Within GGA-PBEsol, tetragonal Ba$_2$OTe (space group P4/nmm, no. 129) (-1% biaxial strain in the (001) plane) is found to have a volume of 30.9 Å³ per atom. Experimentally, unstrained Ba2OTe (P4/nmm) has a volume of 31.49 Å³/atom (200 K, diffraction). Within PET-OMat-S (machine-learned potential), Ta2MoIr8Ni (space group P3m1) is found to have a lowest optical phonon at the zone centre (negative if imaginary) of -101.0 cm⁻¹. Within MS1, orthorhombic NiPt (space group Pmma, no. 51) is found to have a net magnetic moment of 0.70 μB per atom. When NiPt (disordered, Fm-3m) is measured, the saturation moment per atom is 0.25 μB (disordered, vibrating sample magnetometer). monoclinic Sn$_2$SbTe$_2$Se (space group Pm, no. 6) was studied in optB88-vdW, where its density of states within about 0.4 eV of the Fermi level equals 0.270 states/eV per atom. CaMnIrGe2 (space group I-4m2) was studied in SevenNet-l3i5 (machine-learned potential), where its elastic constant C44 equals 34.04 GPa, its Poisson's ratio (Hill average) equals 0.328, its longitudinal speed of sound in a polycrystal equals 3.943 km/s, its transverse speed of sound in a polycrystal equals 1.996 km/s and its elastic Debye temperature equals 253.5 K. monoclinic C$_6$H$_4$N$_2$O$_4$ (space group P2$_1$/c, no. 14) (at 4.5 GPa) was studied in HISS (remark: doubtful), where its hole mass (harmonic mean over directions) equals 2.031 m_e. trigonal Cd$_2$ZnS$_2$Se (space group P3m1, no. 156) (at 6 GPa) was studied in DFT-LDA (remark: without LO-TO splitting), where its highest zone-center phonon frequency equals 352 cm⁻¹. Within r²SCAN, rhombohedral Sc$_4$CdCu$_2$Zn (space group R$\bar{3}$m, no. 166) (+1.5% biaxial strain in the (0001) plane) is found to have a theoretical band gap of 0.00 eV.